Simulation summary

crystal & symmetry & case & functional & remark & calculated band-gap energy [eV] & lab value \\
\hline
CuAgZnBr4 & P1 & - & HSE06 & - & 2.8 & - \\
C$_6$H$_{10}$Cl$_4$N$_4$Sn & P-1 & external pressure of 4 GPa & r²SCAN+D3(BJ)-ATM & - & 1.5 & - \\
Hg$_6$S$_4$SeTe & Cm & - & PBEsol & - & 0.0 & - \\
Sc$_3$Sb$_2$Se & Immm & - & HSE06 & - & 0.0 & - \\
AuBr$_3$ & R-3m & - & HSE06 & - & 0.0 & - \\
cubic InP & F-43m & - & HSE06 & - & 1.4 & band gap = 1.34 eV (zincblende, 300 K) \\
C$_3$H$_5$ClN$_2$O & P2$_1$/c & - & HSE06+D3 & - & 5.8 & - \\
C$_{18}$H$_{12}$N$_6$NiS$_4$ & P-1 & external pressure of 3 GPa & rVV10 & doubtful: the cell isn't fully relaxed & 0.9 & - \\
monoclinic In$_2$Ge$_2$O$_7$ & - & +4.5% [001]/[010] shear strain & r2SCAN & - & 2.7 & unstrained In2Ge2O7 (C2/m): band gap = 4.43 eV \\
In3Ga2PAs4 & Cm & - & PBEsol+D3 & doubtful: the gap is so narrow that the bands may be crossed or inverted & 0.1 & - \\
IrRu$_3$ & Pmm2 & - & LDA & - & 0.0 & - \\
ordered In$_{0.5}$Ga$_{0.5}$N & R-3m & - & evGW0@r²SCAN & - & 1.3 & In0.5Ga0.5N (alloy, wurtzite, P63mc): band gap = 1.75 eV (film, 295 K, optical absorption) \\
RuYbSe$_3$ & Pnma & - & r²SCAN+rVV10 & - & 0.0 & - \\
ordered AgAl$_{0.5}$Ga$_{0.5}$S$_{0.5}$Se$_{1.5}$ & P1 & - & HSE06 & - & 2.1 & - \\
Zn$_2$MgCl$_6$ & C2/m & ε$_{biax}$ = -2.25% in the (001) plane & HSE06 & - & 6.0 & - \\
Tb$_3$TlRb$_2$S$_6$ & C2/m & external pressure of 1 GPa & HSE06 & doubtful: the k-points may have missed a band edge, or a crossing of bands & 2.9 & - \\